{"compound": "Cu2SrSb2", "space_group": "P4/nmm", "system": "(100) surface plane, 4.5 Å slab", "method": "DFT (PBE)", "remark": "doubtful: it includes the strain energy of another functional's geometry", "specific surface energy [J m⁻²]": 0.6}
{"compound": "TiZrGeSi3", "space_group": "C2", "system": "(100) surface plane, 6.5 Å slab", "method": "DFT-LDA", "mean nearest-neighbour distance [angstrom]": 2.531, "slab thickness between the outermost nuclei [angstrom]": 4.570, "smallest interatomic separation [angstrom]": 2.459}
{"compound": "VHfO4", "space_group": "Cmmm", "system": "(100) surface plane, 6.5 Å slab", "method": "DFT-LDA", "magnetic moment per atom [μB/atom]": 0.2}
{"compound": "NiPtCu2Fe4", "space_group": "Amm2", "method": "PET-OMat-S (machine-learned potential)", "Voigt–Reuss–Hill shear modulus [GPa]": 65.93, "aggregate Young's modulus Y (VRH) [GPa]": 174.4, "ω_max(Γ) of the simulation cell [cm-1]": 265.6, "formation energy referenced to the P-6m2 phases of Fe6PtNi and Cu6PtNi [meV atom⁻¹]": -1.405, "Voigt-Reuss-Hill Poisson ratio ν_VRH": 0.323, "longitudinal wave speed cL in a polycrystal [km s⁻¹]": 4.965}
{"compound": "Mg2Ag3LiC4O12", "space_group": "P1", "method": "SevenNet-l3i5 (machine-learned potential)", "Voigt–Reuss–Hill shear modulus [GPa]": 17.11, "aggregate Young's modulus Y (VRH) [GPa]": 47.04, "ω_max(Γ) of the simulation cell [cm-1]": 1447, "Voigt-Reuss-Hill Poisson ratio ν_VRH": 0.374, "longitudinal wave speed cL in a polycrystal [km s⁻¹]": 4.564, "polycrystalline transverse sound velocity [km s⁻¹]": 2.045}
{"compound": "half-Heusler TiPtGe", "space_group": "F-43m", "system": "(110) surface, 8.5 Å film", "method": "SevenNet-l3i5 (machine-learned potential)", "specific surface energy [J m⁻²]": 1.4}
{"compound": "GaCsS2-mC16", "system": "neutral cesium-site vacancy, 32-site supercell, all Δμ = 0 relative to the elemental phases", "method": "SevenNet-l3i5+D3(BJ) (machine-learned potential)", "defect formation energy [eV]": 2.9}
{"compound": "Zn2SeTe", "space_group": "Pmn21", "method": "DFT (PBEsol)", "harmonic average of the effective mass of holes over crystal directions [m₀]": 0.207, "Voigt–Reuss–Hill shear modulus [GPa]": 25.42, "aggregate Young's modulus Y (VRH) [GPa]": 66.31}
{"compound": "Ge7Si", "space_group": "Pmn21", "system": "neutral germanium-site vacancy (site 2 of 7), supercell of 32 atoms", "method": "DFT (PBEsol)", "remark": "doubtful", "M_tot per cell [Bohr magnetons]": 0.322, "largest atomic spin magnetic moment [Bohr magnetons]": 0.028}
{"compound": "Ti2ZrN3", "space_group": "P-3m1", "system": "neutral nitrogen-site vacancy (next to 6 Ti), supercell of 24 atoms", "method": "DFT (PBE)", "DOS near EF (about ±0.4 eV) [states/eV per atom]": 0.440}
{"compound": "CrCo3S4Br4", "system": "sheet", "method": "DFT (PBEsol)", "DOS near EF (about ±0.4 eV) [states/eV per atom]": 0.360, "spin polarisation of the electronic states near the Fermi level [%]": 7.40, "largest atomic spin magnetic moment [Bohr magnetons]": 2.727}
{"compound": "Au", "space_group": "Im-3m", "system": "(111) surface plane, 17.8 Å slab", "method": "DFT (PBEsol)", "mean nearest-neighbour distance [angstrom]": 2.747, "slab thickness between the outermost nuclei [angstrom]": 16.37, "smallest interatomic separation [angstrom]": 2.679}
{"compound": "Ru2RbGe2", "space_group": "Fddd", "method": "DFT (PBE)", "ΔHf [eV atom⁻¹]": 0.0}
{"compound": "CdMgS2", "space_group": "P3m1", "system": "(11-20) surface plane, 4.1 Å slab", "method": "DFT (PBE)", "valence band maximum below the vacuum level [eV]": 6.5}
{"compound": "NiCoGeSi", "space_group": "Pmc21", "method": "DFT (PBE)", "ΔHf [eV atom⁻¹]": -0.4}
{"compound": "NaNO2", "space_group": "Imm2", "system": "(010) surface plane, 10.8 Å slab", "method": "DFT (PBEsol)", "calculated Eg [eV]": 2.0, "measured": "bulk NaNO2 (Imm2): optical gap 3.22 eV (77 K, optical absorption onset)"}